Computed values

Bi2CoFeO6 (bismuth cobalt iron oxide) (P4mm) / r2SCAN / density ρ 7.96 g/cc / formation energy with respect to competing phases 30 meV atom⁻¹ / energy of cohesion 4.47 eV per atom
Li14Ba2Pt3 intermetallic (R32) / r2SCAN / magnetic moment 0.0 μ_B/atom
Ca6FeN5 (calcium iron nitride) (P63/mcm) / r2SCAN / density ρ 2.99 g/cc / formation energy with respect to competing phases -12 meV atom⁻¹ / energy of cohesion 4.38 eV per atom
Cs3K3BiAs (cesium potassium bismuth arsenide) (P-6m2) / PBE / density ρ 3.33 g/cc / formation energy with respect to competing phases 38 meV atom⁻¹ / energy of cohesion 1.59 eV per atom / electronic density of states at the Fermi level N(EF) 0.07 per eV per atom
LuCmO3 (Cmcm) / r2SCAN / mean atomic volume 14 Å³ per atom
Re3BC (P-3m1) / r2SCAN / mean atomic volume 11 Å³ per atom
LiMnGaAs2 (P-4m2) / r2SCAN / formation energy from the elements -0.5 eV per atom
Na2PtH4 (sodium platinum hydride) (I4/mmm) / derived from ABINIT (r2SCAN) and from the RPA on formation and cohesion (on PBE's orbitals) / random-phase approximation (RPA) correction to the energy of formation 0.06 eV per atom
LaTiNbO6 (lanthanum titanium niobium oxide) (C2) / HSE06 / calculated bandgap 4.9 eV
rock-salt TlCl / the RPA on the volume (on PBEsol's orbitals) / equilibrium volume V0 within the random phase approximation (RPA) 33.34 Å³ per atom; vs measured: TlCl (Pm-3m): volume 29.68 Å³/atom (diffraction)
LiLaS2 (lithium lanthanum sulfide) (P212121) / r2SCAN / mean atomic volume 24 Å³ per atom
hexagonal antiperovskite Ba3SbN (P63/mmc) / PBE / density ρ 5.40 g/cc / formation energy with respect to competing phases -108 meV atom⁻¹ / energy of cohesion 3.59 eV per atom
Mn11Fe2Al2Si3 (manganese iron aluminum silicide) (I-4m2) / r2SCAN / formation energy from the elements -0.2 eV per atom
MoNaSi2O6 (P-1) / HSE06 / magnetic moment 0.0 μ_B/atom
KBaAs (potassium barium arsenide) (P63/mmc) / DD-r2SCANH with spin-orbit coupling / DD-r2SCANH minimum direct gap minus fundamental gap 0.19 eV
GdNbC2 (P63/mmc) / r2SCAN / formation energy with respect to competing phases 76 meV atom⁻¹ / electronic density of states at the Fermi level N(EF) 0.23 per eV per atom
MgMn2F6 (magnesium manganese fluoride) (C2/m) / PBE / maximum atomic magnetic moment μ_max 4.19 Bohr magnetons / μ0M 0.50 T / energy advantage of parallel spin alignment over the best alternative arrangement -27 meV per magnetic atom
CrYSbO6 (P312) / r2SCAN+U / density ρ 5.42 g/cc / formation energy with respect to competing phases 52 meV atom⁻¹
K5Na7O6 (potassium sodium oxide) (P1), non-spin-polarized / r2SCAN / density ρ 2.33 g/cc / energy of cohesion 2.83 eV per atom
NiMn2MoO6 (nickel manganese molybdenum oxide) (R3) / r2SCAN+U (remark: the magnetic order is undecided) / maximum atomic magnetic moment μ_max 4.09 Bohr magnetons / μ0M 0.85 T / energy advantage of parallel spin alignment over the best alternative arrangement -23.2 meV per magnetic atom
KLi4Br5 (potassium lithium bromide) (I-4) / r2SCAN+rVV10 / mean atomic volume 28 Å³ per atom
Cs2AuBr (cesium gold bromide) (P4/mmm) / r2SCAN+rVV10 / magnetic moment 0.0 μ_B/atom
KAgTe (potassium silver telluride) (P63/mmc) / HSEsol / formation energy from the elements -0.7 eV per atom
Ag2GeS3 (Cmc21) / r2SCAN / formation energy from the elements -0.3 eV per atom; vs measured: formation enthalpy -198 kJ/mol (298 K, EMF)